C10H10AuN2S8 (P-1): calculated and measured properties

Volume: calculated: optB88-vdW 13.25 Å³/atom; PET-OMAD-S+D3(BJ) (machine-learned potential) 12.03 Å³/atom; HSE06+D3(BJ) 12.98 Å³/atom; r²SCAN+D3(BJ) 13.15 Å³/atom; rev-vdW-DF2 13.22 Å³/atom; r²SCAN+rVV10 13.05 Å³/atom; rVV10 13.17 Å³/atom | expt.: 13.30 Å³/atom (150 K, diffraction)